## chalcopyrite cadmium germanium diphosphide (I-42d, tetragonal), Se dopant on a Cd site (SeCd), 1 out of 10
vdW-DF-C09 results
calculated widest band gap in the vicinity of the Fermi level: 0.850 eV
calculated electronic gap between occupied and empty levels: 0.850 eV
expt.: undoped CdGeP2 (I-42d): band gap 1.8 eV

## In5Al3P3As5 (Pm), neutral As vacancy (site 4 of 5), 32-atom cell, from the pure elements
PET-OMat-S+D3(BJ) (machine-learned potential) results
formation enthalpy: 3.23 eV

## TaWMo2Se8 (Cm, monoclinic), Bi dopant on a Mo site (BiMo) (site 1 of 2), 1 out of 4
HSE06+D3(BJ) results
remark: doubtful: the cells may differ in a second way, such as a distortion that only some of them made, so their differences needn't come from the stated change
near-Fermi-level density of states (DOS, window half-width ≈ 0.4 eV): 0.278 states/eV per atom

## Ca2PbI6 (P-31m, trigonal), nanosheet, 1 ML
LDA results
remark: doubtful: it includes the strain energy of another functional's geometry
formation energy from the elements: -1.59 eV atom⁻¹

## HfFe4Pt (F-43m, cubic), neutral Pt on the Fe site (PtFe), periodic cell with 24 atoms
HSE06 results
near-Fermi-level density of states (DOS, window half-width ≈ 0.4 eV): 0.460 states/eV per atom
spin polarization near EF: -19.13 %
total spin magnetic moment of the cell: 42.22 μ_B
highest spin magnetic moment among all atomic sites: 3.104 μ_B

## AuCuF6 (R-3, rhombohedral)
HSE06 results
remark: doubtful
calculated minimum direct band gap: 0.792 eV

## CsK2Br3 (I4/mmm)
HSEsol results
Hill-averaged shear modulus GH: 6.93 GPa
Young's modulus (Voigt–Reuss–Hill average): 17.85 GPa
C11: 22.70 GPa
C12: 14.90 GPa
C13: 4.51 GPa
C33: 33.28 GPa

## MnNiS4 (C2/m, monoclinic)
rev-vdW-DF2 results
a-axis length: 11.45 Å
b: 3.349 Å
cell parameter along the c axis: 5.826 Å
crystal density: 4.168 g/cm³
average nearest-neighbor distance ⟨dNN⟩: 2.281 Å
β (conventional cell): 120.4 deg

## Mg2ZrRh (I4/mmm, tetragonal), (100) slab, 8.6 Å thick film
HISS results
calculated bandgap energy: 0.00 eV

## Y2ScIn3Se6 (C2/m)
PBEsol results
remark: doubtful: the gap is so narrow that the bands may be inverted
average electron effective mass: 0.65 m_e

## LaPdCuGa (R3m, rhombohedral)
r²SCAN results
near-Fermi-level density of states (DOS, window half-width ≈ 0.2 eV): 0.629 states/eV per atom
mean carrier speed at the Fermi energy: 4.503 10⁵ m/s

## Nb15Rh (Pm-3m), Ta substituting for Nb (site 4 of 4), 1 in 30
HISS results
near-Fermi-level density of states (DOS, window half-width ≈ 0.4 eV): 0.958 states/eV per atom

## Cd3HgS3Se (Cm, monoclinic), (010) slab, 10.4 Å thick film
HSE06 results
ionization energy: 6.39 eV

## Cs2Rb2OAt2 (I4/mmm), (100) surface, 5.7 Å film
HSE06 results
calculated minimum direct band gap: 2.300 eV

## WMoVSe6 (Cm), sheet, 1 layer
rVV10 results
ionization energy: 5.38 eV

## VWCr2 (P4/mmm, tetragonal), Nb dopant on a W site (Nb_W), 1 out of 8
PBEsol results
near-Fermi-level density of states (DOS, window half-width ≈ 0.4 eV): 0.640 states/eV per atom